When WIr (Pmma) is measured, the volume is 14.78 Å³/atom (diffraction). When B19 WIr is calculated with LDA, the cell volume per atom is 15 A^3/atom.
We ran PET-OMat-S (machine-learned potential) on Cs2PdSe2 (Immm, No. 71) and found that its cell volume per atom is 33 A^3/atom.
When CaLaRhPd (C2, No. 5) is calculated with PBEsol (remark: doubtful: it relaxed to a cell whose proportions differ from the given one's by over 8%), the cell volume per atom is 23 A^3/atom.
As measured, LiO (P63/mmc) has a volume of 8.37 Å³/atom (diffraction). When hexagonal LiO is calculated with PET-OMAD-S+D3(BJ) (machine-learned potential), the cell volume per atom is 8 A^3/atom.
We ran PBEsol on KMgAuSe2 (P2/c, No. 13) and found that its cell volume per atom is 27 A^3/atom.
When TiCu2Sn (P4/mmm, No. 123) is calculated with rev-vdW-DF2, the cell volume per atom is 16 A^3/atom.
We ran r²SCAN+SOC on BaIn2 (Imma, No. 74) (biaxial ε∥ = +1.5%, (001) plane) and found that its cell volume per atom is 33 A^3/atom.
When Zr3AlCN (P-3m1, No. 164) is calculated with PET-OMAD-S (machine-learned potential), the cell volume per atom is 15 A^3/atom.
When SrTiIr (P4/nmm, No. 129) is calculated with PET-OMAD-S (machine-learned potential) (remark: doubtful: it relaxed to a cell whose proportions differ from the given one's by over 8%), the cell volume per atom is 24 A^3/atom.
When Sr3Fe2O5 (Immm) (at 4 GPa) is calculated with r²SCAN, the cell volume per atom is 14 A^3/atom.
When InBiO4 (P2/c, No. 13) (biaxial ε∥ = +3%, (001) plane) is calculated with PBEsol, the cell volume per atom is 14 A^3/atom.
We ran PBEsol on TaCo2Al (Fm-3m) (-1.5% biaxial strain in the (001) plane) and found that its cell volume per atom is 13 A^3/atom.
We ran HSE06 on MgCeSn (I4/mmm) (remark: doubtful) and found that its cell volume per atom is 28 A^3/atom.
When Ag4SnSb (P4/mmm) (+1% biaxial strain in the (110) plane) is calculated with PET-MAD-S 1.6 (machine-learned potential), the cell volume per atom is 20 A^3/atom.
As measured, K2Te (Fm-3m) has a volume of 46.50 Å³/atom (diffraction). When antifluorite K2Te is calculated with PET-MAD-S 1.6 (machine-learned potential), the cell volume per atom is 45 A^3/atom.
We ran PET-OMAD-S (machine-learned potential) on Ru2AlSn (P4/mmm, No. 123) and found that its cell volume per atom is 15 A^3/atom.
When MgK2ZnH2F4 (I4/mmm, No. 139) is calculated with r²SCAN+D4, the cell volume per atom is 13 A^3/atom.
Measurements on unstrained CaMg2Bi2 (P-3m1) find a volume of 29.57 Å³/atom (173 K, diffraction). We ran PBEsol on CaMg2Bi2 (P-3m1, No. 164) (biaxial ε∥ = -0.75%, (0001) plane) and found that its cell volume per atom is 29 A^3/atom.
When Sb2S2Se (R-3m, No. 166) (pressurized to 3 GPa) is calculated with r²SCAN+rVV10, the cell volume per atom is 24 A^3/atom.
We ran HISS on GdIr3Pt2 (Cmmm, No. 65) and found that its cell volume per atom is 17 A^3/atom.
We ran mBEEF on Cs2PtF6 (Fm-3m, No. 225) and found that its cell volume per atom is 21 A^3/atom.
Experimentally, Ba3SrNb2O9 (P63/mmc) has a volume of 16.33 Å³/atom (diffraction). When Ba3SrNb2O9 (P-3m1) is calculated with AM05, the cell volume per atom is 16 A^3/atom.
When TaV2C (P63/mmc, No. 194) is calculated with r²SCAN, the cell volume per atom is 13 A^3/atom.
When CdAs2 (I4122, No. 98) is calculated with LDA, the cell volume per atom is 24 A^3/atom.